DFT results

| compound | symmetry | case | functional | remark | computed bandgap energy [eV] | experiment |
|---|---|---|---|---|---|---|
| Ba5Se4Te | Immm | (100) surface, 7.0 Å film | PBEsol | - | 1.01 | - |
| Zn7Ta6 | R-3m, #166 | (10-11) face, t_film = 12.8 Å | r2SCAN | - | 0.00 | - |
| Hf3SSe2Te3 | R3, #146 | - | rev-vdW-DF2 | - | 0.00 | - |
| α-sodium antimony disulfide | - | (001) face, t_film = 14.2 Å | r2SCAN | - | 1.02 | NaSbS2 (C2/c): optical gap 1.73 eV (at room temperature, by diffuse reflectance, on a powder) |
| CuSrGe2 | P21/m, #11 | - | BLYP | - | 0.00 | - |
| ordered PbSn2S1.5Se1.5 | P2/m, #10 | (110) face, t_film = 7.2 Å | vdW-DF2 | - | 0.52 | - |
| Fr5AuBr4 | I4/mmm | - | HISS | - | 3.00 | - |
| Ag2Pd7 | P-31m, #162 | - | HSE06 | - | 0.00 | - |
| Ir3Ru | P63/mmc, #194 | (10-11) face, t_film = 9.6 Å | HSE06 | - | 0.00 | - |
| monoclinic wolframite-type copper tungstate | - | - | r2SCAN | not the ground state | 0.55 | CuWO4 (triclinic, wolframite-related, P-1): band gap 2.3 eV (300 K, optical absorption) |
| GdFeO3-type bismuth manganite | - | (100) face, t_film = 5.6 Å | HSE06 | - | 1.60 | bulk BiMnO3 (monoclinic distorted perovskite, C2/c): band gap 0.9 eV (powder, soft X-ray emission and absorption) |
| PtNb2 | I4/mcm, #140 | (101) face, t_film = 10.0 Å | HISS | - | 0.00 | bulk PtNb2 (P42/mnm): band gap 0 eV (a metal, no gap) |